Simulation summary

At the HSE06 level, TiPdZnIn in F-43m shows a softest optical mode frequency at q = 0 (negative if unstable) of 114.7 cm⁻¹.
At the r²SCAN level, MgZn₃SeTe₃ in Pmm2 shows a calculated direct band gap of 1.854 eV.
According to LDA, RuTe5 in Cmmm (at 1.5 GPa) has a calculated E_gap of 0.00 eV.
According to HSE06, AlCu in P6/mmm (+2.4% uniaxial strain along [1-100]) (remark: doubtful: differences from other cells or methods may come from unequal k-meshes, smearings or other settings; without LO-TO splitting) has a highest phonon wavenumber at q = 0 (without LO–TO splitting) of 343 cm⁻¹.
At the PET-OMAD-S (machine-learned potential) level, TiSiC₂ in P4̄m2 (+2.4% uniaxial strain along [100]) shows an average κL at room temperature of 89.09 W m⁻¹ K⁻¹, a lattice thermal conductivity perpendicular to the c axis at room temperature of 104.4 W m⁻¹ K⁻¹, a c-axis κ_lat at room temperature of 58.50 W m⁻¹ K⁻¹ and an isotopically pure lattice thermal conductivity κ_pure at room temperature, averaged over x, y and z of 97.58 W m⁻¹ K⁻¹.
According to r²SCAN, Fe2P2O7 in C2/m has a mean bond length between the Fe site and its 6 nearest neighbours of 2.145 angstrom.
According to PET-MAD-S 1.6 (machine-learned potential), SrCaSn in Pnma has an E_f of -0.81 eV/atom.
According to HSE03+SOC, Au2AgGa in I4/mmm (on the lattice of Pt2AgGa) has a calculated E_gap of 0.00 eV.
At the HSE06 level, NaSnP in R3m shows a CBM effective mass of 0.27 m0.
According to GW (G₀W₀@r2SCAN), GaAl₄P₂As₃ in Imm2 has a calculated E_gap of 2.12 eV.
At the SG4 level, RbTlSb₂S₄ in C2 (remark: without LO-TO splitting) shows a highest phonon wavenumber at q = 0 (without LO–TO splitting) of 330 cm⁻¹.
At the LDA level, RbC in P6̄2m shows a volume of 24.6 A^3/atom.
At the r²SCAN level, Sc₂PBi in P6₃/mmc (at 0.5 GPa) (remark: without LO-TO splitting) shows a highest phonon wavenumber at q = 0 (without LO–TO splitting) of 302 cm⁻¹.
At the WC level, CsRb₃S₂ in P4̄m2 (remark: without LO-TO splitting) shows a highest phonon wavenumber at q = 0 (without LO–TO splitting) of 177 cm⁻¹.
According to PET-OMat-S (machine-learned potential), Cu₂CdSnTe₂S₂ in Fmm2 has a volume of 26.1 A^3/atom.
According to rev-vdW-DF2, ZnInAlS₄ in I4̄ (+3% biaxial strain in the (100) plane) has an energy difference ΔE with respect to the unstrained lattice of 6.719 meV per atom and a mean biaxial stress (tension positive) of 1.623 GPa.
At the LDA level, SiS₂ in P3₂21 (at 1.5 GPa) shows a volume of 19.5 A^3/atom. In the lab, SiS2 (I-42d) at ambient pressure shows a volume of 21.34 Å³/atom (diffraction).
According to PBEsol, Mg₂CaBN₃ in P6₃/mmc (-0.5% biaxial strain in the (0001) plane) has a volume of 14.1 A^3/atom.
According to r2SCAN+rVV10, Ba8Si3GeO16 in Pm (remark: doubtful) has a directionally averaged hole effective mass (harmonic mean) of 2.910 m0.
At the PBEsol level, CuAg2Sn in I4/mmm shows a softest optical mode frequency at q = 0 (negative if unstable) of 82.51 cm⁻¹.
According to BEEF-vdW, Ba₃Sr₃Zn₂ in Immm has a near-Fermi-level density of states (DOS, window half-width ≈ 0.4 eV) of 1.161 states/eV per atom and an excess enthalpy over a mechanical mixture of P4/mmm Sr₃Zn and P4/mmm Ba₃Zn of -1.092 meV per atom.
At the HSE06 level, InAl₄SbAs₄ in Imm2 (remark: without LO-TO splitting) shows a highest phonon wavenumber at q = 0 (without LO–TO splitting) of 376 cm⁻¹.
At the LDA level, YGaGe2 in P4/mmm shows a near-Fermi-level density of states (DOS, window half-width ≈ 0.2 eV) of 0.349 states/eV per atom, a G_VRH of 38.10 GPa, a VRH Young's modulus of 99.31 GPa, a single-crystal elastic constant C11 of 123.9 GPa, a single-crystal elastic constant C12 of 63.69 GPa and a single-crystal elastic constant C13 of 66.74 GPa.
At the r²SCAN level, TaV₃Pt₄ in I4/mmm shows a ρ_calc of 15.87 g/cm^3, an average nearest-neighbor distance ⟨dNN⟩ of 2.713 angstrom, a unit-cell parameter a of 5.426 angstrom, a c of 7.918 angstrom, a mean interatomic distance between vanadium and its 12 nearest neighbouring atoms of 2.742 angstrom and a mean interatomic distance between tantalum and its 12 nearest neighbouring atoms of 2.742 angstrom.